First-principles data

SCAN gives orthorhombic palladium diselenide a volume per atom of 22.9 Å³ per atom. In the lab, PdSe2 (Pbca) shows a volume of 21.20 Å³/atom (diffraction).